Computed values

- Ag₂SnS₂Te (Cmc2₁), (100) slab, 12.3 Å slab: DFT-LDA (remark: doubtful: it includes the strain energy of another functional's geometry) surface energy 0.30 J/m2
- K₄CuAgSb₂ (C2/m): SOGGA volume 32.0 Å³/atom
- CsTl2H3F6 (C2/m): DFT (PBEsol) mean distance from Cs to its 6 nearest neighbours 2.976 Å, mean distance from Tl to its 6 nearest neighbours 2.775 Å
- Zn₂HfO₄ (Pbam), niobium atom occupying a hafnium lattice site (NbHf), 1 out of 4: r2SCAN meta-GGA lattice constant a 5.222 Å, lattice constant b 9.623 Å, lattice constant c 3.244 Å, mean distance from the doped site to its 6 nearest neighbours 2.093 Å, change in volume per atom -0.073 %
- Cu₃SnSb (P2₁/m): PET-OMat-S (machine-learned potential) volume 17.5 Å³/atom
- K₂TeBr₄I₂ (I4/m), bismuth atom occupying a tellurium lattice site (BiTe), 1 out of 4: mBEEF (remark: doubtful: it includes the strain energy of another functional's geometry) substitution energy -0.35 eV
- V6Au (R-3), (10-10) surface, 12.9 Å film: r²SCAN+D3(BJ)-ATM+SOC work function 4.30 eV
- YNb₂Ru₃ (P4/mmm), (110) slab, 4.4 Å slab: HSE06 hybrid DFT density of states within about 0.2 eV of the Fermi level 0.534 states/eV per atom
- Rh₄Co (R3̄m), (112̄0) slab, 4.0 Å slab: r2SCAN meta-GGA work function 4.51 eV
- SrY₄In₅ (P4/mmm), (110) slab, 10.6 Å slab: HSE06 hybrid DFT density of states within about 0.2 eV of the Fermi level 0.490 states/eV per atom
- Zr4N5 (C2/m), (001) surface, 13.6 Å film: rMS-RPBEl (remark: doubtful: it includes the strain energy of another functional's geometry) surface energy 1.16 J/m2
- Sn2S3Se (Cm), As substituting for S (site 3 of 3), 8.33% As: DFT-LDA net spin moment of the cell 0.999 μB, largest spin moment on one atom 0.407 μB
- La₃ScO (R3̄m), nitrogen atom occupying an oxygen lattice site (NO), 1 out of 7: DFT (PBEsol) density of states within about 0.4 eV of the Fermi level 1.004 states/eV per atom
- Sc6Ru5Co (Immm), (001) surface, 13.4 Å film: r2SCAN meta-GGA theoretical band gap 0.00 eV
- HfPt₃Se₈ (C2/m): HSE06+D3 volume 23.2 Å³/atom
- MgCu₂SiS₄ (Pmn2₁): DD-PBE0 theoretical widest gap near the Fermi level 3.088 eV, theoretical gap between filled and empty levels 3.088 eV; vs expt.: band gap = 3.2 eV (powder, UV/Vis/NIR diffuse reflectance)
- HgZn₃SeTe₃ (Amm2), indium atom occupying a zinc lattice site (InZn) (next to 1 Se and 3 Te), 1 out of 12: r2SCAN meta-GGA lattice constant a 4.352 Å, lattice constant b 8.749 Å, lattice constant c 12.34 Å, mean distance from the doped site to its 4 nearest neighbours 2.829 Å, change in volume per atom 2.230 %
- C14 TiCr₂: r2SCAN meta-GGA density of states within about 0.4 eV of the Fermi level 0.672 states/eV per atom
- A15 V₃Co, germanium atom occupying a cobalt lattice site (Ge_Co), 1 out of 8: DFT (PBEsol) substitution energy -0.36 eV
- Bi₅SbS₃Te₆ (Cm): r²SCAN+D3(BJ) volume 32.0 Å³/atom
- SrLa₂ (I4/mmm): DFT (PBEsol) volume 38.9 Å³/atom
- A15 chromium, (111) slab, 6.8 Å slab: SevenNet-l3i5 (machine-learned potential) surface energy 4.31 J/m2; vs expt.: Cr (bcc, Im-3m): mean surface energy = 2.2 J/m²
- Ru₇Co₃ (P6̄m2), manganese atom occupying a cobalt lattice site (MnCo) (site 1 of 2), 16.7% Mn-doped: DFT (PBEsol) lattice constant a 2.652 Å, lattice constant c 20.57 Å, mean distance from the doped site to its 12 nearest neighbours 2.585 Å, change in volume per atom -0.015 %
- Ni₂Sn (P6₃/mmc): MACE-MPA-0 (machine-learned potential) (remark: without LO-TO splitting) highest zone-center phonon frequency 236 cm-1